Within HSE06@PBE, ordered Mg<sub>0.5</sub>Cd<sub>0.5</sub>Se<sub>0.25</sub>Te<sub>0.75</sub> (Cm, #8) is found to have a calculated smallest direct gap of 1.968 eV.
CaZnO2 (R-3m) (R-3m order with 25% unlike pairs) was studied in HSE03, where its calculated band gap equals 3.70 eV.
aluminum antimonide (F-43m, #216) was studied in r²SCAN, where its volume equals 29.6 Å³ per atom. In experiments on AlSb (F-43m), the volume is 28.86 Å³/atom (diffraction).
Within PET-OMat-S+D3(BJ) (machine-learned potential), HfCl4 (P2/c) (-1.5% biaxial strain in the (001) plane) is found to have a volume of 26.9 Å³ per atom. Measurements on unstrained HfCl4 (P2/c) find a volume of 27.35 Å³/atom (diffraction).
Within PBE+D3(BJ), PbSnO2 (P4/nmm) (+0.8% biaxial strain in the (001) plane) is found to have a lowest optical phonon at the zone centre (negative if imaginary) of 37.32 cm⁻¹.
Within DFT-LDA, Ag<sub>3</sub>CuIn<sub>4</sub> (Pmm2, #25) (+1.5% biaxial strain in the (001) plane, other dimensions held) is found to have a density of states within about 0.2 eV of the Fermi level of 0.365 states/eV per atom.
Within HSE06@PBE, 2H-SSeW (P6<sub>3</sub>mc, #186) (+2% biaxial strain in the (0001) plane, other dimensions held) is found to have a calculated smallest direct gap of 1.867 eV. As measured, SSeW (alloy, P63/mmc) has an optical gap of 1.77 eV (1 layer, micro-photoluminescence peak).
BaAg2Se2 (P-3m1) was studied in GW (G0W0@PBE), where its calculated band gap equals 1.23 eV.
Within GGA-PBEsol, a 2D sheet of arsenic (+1% uniaxial strain in its plane, at right angles to a shortest lattice vector) is found to have a transverse strain in the plane of -0.446 %.
NaLaTi2O6 (I-42m) (-2.4% biaxial strain in the (001) plane) was studied in MS2, where its volume equals 11.2 Å³ per atom.
Within GGA-PBE, GaIn<sub>2</sub>N<sub>6</sub>Sc<sub>3</sub> (Cm, #8) is found to have a formation energy of -0.90 eV per atom.
Ir<sub>3</sub>O<sub>8</sub>W (C2/m, #12) (-1.5% biaxial strain in the (100) plane) was studied in GGA-PBEsol, where its calculated band gap equals 0.00 eV.
Within RPBE, MgCd4O5 (I-4) is found to have a mean electron effective mass of 0.11 electron masses.
Within revTPSS, IrO<sub>8</sub>Ru<sub>3</sub> (C2/m, #12) (-1.5% biaxial strain in the (001) plane) is found to have a density of states within about 0.4 eV of the Fermi level of 0.521 states/eV per atom.
Within GGA-PBEsol, CHfO<sub>6</sub>Si (P1, #1) is found to have a longest distance from C to its first shell of neighbours of 1.524 Å.
Within GFN1-xTB (tight binding), rhombohedral graphite (C) (R-3m) (-2% biaxial strain in the (0001) plane) is found to have an energy relative to the unstrained cell of 34.06 meV/atom and a mean in-plane stress, positive in tension of -33.34 GPa.